With evGW@r2SCAN, we obtain for C₂H₄N₂S₂ in P2₁/c a computed direct band gap of 4.645 eV.
Calculations on Co3Si2 in R-3m with SevenNet-l3i5 (machine-learned potential) yield an average volume per atom of 12.2 Å³ per atom.
With r²SCAN, we obtain for Lu8O8H7F in R3m (at 20 GPa) an average volume per atom of 10.5 Å³ per atom.
Calculations on LuN₂Y in P-3m1 (-1.2% (0001) biaxial strain) with HSE06 yield a computed E_g of 0.93 eV.
With PBEsol, we obtain for Mg₃S₄Ta in Cmmm an average volume per atom of 16.6 Å³ per atom.
Calculations on In2GaAlN4 in Imm2 with PBEsol+D3 yield a computed E_g of 0.46 eV.
With HSE06, we obtain for ordered TiGe₀.₅Si₀.₅O₄ in I-4 a computed E_g of 4.19 eV.
Calculations on IrRu₃ in P3m1 (-1.2% (0001) biaxial strain) with PBEsol yield a perpendicular strain ε_⊥ along the (0001) normal of 0.645 %.
With r²SCAN, we obtain for Co₄Ge₂Si₂V₃ in Immm a computed E_g of 0.00 eV.
With r²SCAN, we obtain for Hf₃In₃Pd₂ in P-62m a DOS near E_F (about ±0.2 eV) of 0.614 states/eV per atom.
Calculations on As₂CdNa₄ in R-3m with TASK yield a m_e* of 0.26 m_0.
With r²SCAN, we obtain for Ru₃Si in Fm-3m a total magnetic moment per atom of 0.78 μB per atom.
Calculations on CaIn₂Ir₂ in I4/mmm (I4/mmm symmetry prior to optimization) with rMS-RPBEl yield an average volume per atom of 21.9 Å³ per atom.
Calculations on In₂Os in Fddd with PET-OMAD-S (machine-learned potential) yield a formation enthalpy of 0.36 eV/atom.
With rigid-ion Morse (force field), we obtain for ordered CaZr₀.₅Ti₀.₅O₃ in P4/mmm an average volume per atom of 12.8 Å³ per atom.
Calculations on As₂BaO₈V in C2/m with PET-OMat-S (machine-learned potential) yield an average volume per atom of 15.4 Å³ per atom. Experiment gives As2BaO8V (P21/c) a volume of 13.99 Å³/atom (diffraction).
With PBE0, we obtain for O₈Sb₂Sr₃ in R-3m a computed E_g of 5.22 eV.
With r²SCAN, we obtain for Au₂PdZn₅ in I4/mmm (at 12 GPa) an average volume per atom of 13.8 Å³ per atom.
With PBEsol, we obtain for Cu₂SSnTe₂ in P3m1 a mass density of 7.176 g cm⁻³, an average nearest-neighbor distance of 2.633 angstrom, a lattice constant a of 3.840 angstrom, a cell length c of 9.658 angstrom and a Cu-site bond length averaged over the 6 nearest neighbours of 2.655 angstrom.
Calculations on BaSr2CdSb2O in I4mm with MACE-MPA-0 (machine-learned potential) yield a formation enthalpy of -1.27 eV/atom.
With AM05, we obtain for Ba₂FeO₆Ru in Fm-3m ([111] axis strained uniaxially by +1.5%) a DOS near E_F (about ±0.2 eV) of 0.660 states/eV per atom, a spin polarisation in the vicinity of the Fermi level of 58.64 % and a maximum site-projected spin moment of 3.631 Bohr magnetons.
With r2SCAN-L, we obtain for Gd2MoO2 in I4/mmm (-1% uniaxial strain along [001]) a DOS near E_F (about ±0.2 eV) of 0.334 states/eV per atom, a spin polarisation in the vicinity of the Fermi level of -55.72 % and a maximum site-projected spin moment of 6.758 Bohr magnetons.
Calculations on Au₂CuSn₄ in C2/m (at 1 GPa) with r²SCAN yield a longest Sn bond length in the first coordination shell of 3.359 angstrom and a change in cell volume of -1.303 %.
Calculations on In₇Pt₄Rh₂Sn in Pm ([100] axis strained uniaxially by -0.8%) with HSE06 yield a computed E_g of 0.00 eV.
With HSE06, we obtain for Mg5VO6 in C2/m a maximum site-projected spin moment of 2.631 Bohr magnetons.
With WC, we obtain for O₆SnV₂ in P-31m (ferromagnetic order) (remark: doubtful: it includes the strain energy of another functional's geometry) a formation enthalpy of -2.15 eV/atom.
Calculations on CoGa₂Ti in Cmcm with PBEsol yield an average volume per atom of 13.8 Å³ per atom.
Calculations on AsFBr2 in Cm with DD-RSH-CAM yield a computed E_g of 4.82 eV.
Calculations on MoPbSe₃Te in Pm with SOGGA11 (remark: doubtful: it includes the strain energy of another functional's geometry) yield a formation enthalpy of -0.08 eV/atom.
Calculations on Ag2CdSiS2Se2 in C2 (-0.8% uniaxial strain along [010]) with B3LYP yield a computed direct band gap of 2.142 eV.
Calculations on AsCoPt in P4/nmm with PBEsol+DMFT yield a largest local d moment surviving at long times in the paramagnet of 0.085 Bohr magnetons, a largest equal-time local magnetic moment of any d shell of 1.374 Bohr magnetons and a quasiparticle mass enhancement 1/Z of 1.193.
Calculations on AlAsC₂Hf₄ in P-6m2 (constrained to the Hf₄SnC₂As lattice) with PBEsol yield a reflectivity R(λ = 589 nm) of 44.98 %, a refractive index at a wavelength of 589 nm of 2.970, an extinction coefficient at 589 nm of 2.414, a refractive index at a wavelength of 193 nm of 2.000 and an extinction coefficient at 193 nm of 2.124.